First-principles data

Ag2In2Se3Te (C2) by HSE06 → computed bandgap energy 0.92 eV
silver orthogermanate (P42/n) by HSE06 → computed bandgap energy 1.50 eV
BaLaMgO6Ru (I-4) by r2SCAN → computed bandgap energy 1.19 eV
GeN2Y3 (P63/mmc) by HSE06 → computed bandgap energy 0.00 eV
DyNbO4 (I41/a) by HSE06 (remark: 4f levels left out) → computed bandgap energy 5.45 eV; vs measured: DyNbO4 (monoclinic fergusonite, C2/c): band gap 4.9 eV (powder, 300 K, diffuse reflectance)
Cd4MgO5 (P-6m2) by r2SCAN → computed bandgap energy 0.00 eV
Cu2S2SeSi (Imm2) by HSE06 → computed bandgap energy 1.31 eV
LiNbO3-type zinc tin trioxide (R3c) by r2SCAN → computed bandgap energy 1.98 eV; vs measured: band gap 3.4 eV
Ca3N2 (P-3m1) by r2SCAN → computed bandgap energy 2.25 eV; vs measured: Ca3N2 (α, anti-bixbyite, Ia-3): band gap 1.55 eV
CuInMg2Se4 (I-4) by HSE06 → computed bandgap energy 1.89 eV
Cd3Se2S (Cc) by HSE06 → computed bandgap energy 1.64 eV
BeCuGaSe3 (C2221) by HSE06 → computed bandgap energy 2.15 eV
strontium yttrium niobate (P21/c) by r²SCANh → computed bandgap energy 4.72 eV; vs measured: band gap 3.9 eV (powder, diffuse reflectance)
Ge2LiTe3 (Pnma) by HSE06 → computed bandgap energy 0.00 eV
hexagonal RuScSi by r2SCAN → computed bandgap energy 0.00 eV; vs measured: RuScSi (Pnma): band gap 0 eV (a metal, no gap)
InSbSe (C2/m) by HSE06 → computed bandgap energy 0.00 eV
La3GaSe6 (Cmc21) by HSE06 → computed bandgap energy 2.55 eV
AgAl2CuSe2Te2 (C2) by HSE06 → computed bandgap energy 1.90 eV
SeSi8Te7 (R3m) by HSE06 → computed bandgap energy 0.10 eV
TeSe4 (Cc) by HSE06 → computed bandgap energy 1.17 eV; vs measured: Te0.2Se0.8 (alloy, P3121): band gap 1.53 eV (film, transmittance and reflectance)
AlGeSe3 (P-31m) by HSE06 → computed bandgap energy 2.11 eV
CdMg4Te5 (R3m) by HSE06 → computed bandgap energy 2.53 eV
S6Sn5 (C2/m) by r²SCAN+rVV10 → computed bandgap energy 0.22 eV
F7HfPr (P21) by HSE06 (remark: 4f levels left out) → computed bandgap energy 9.14 eV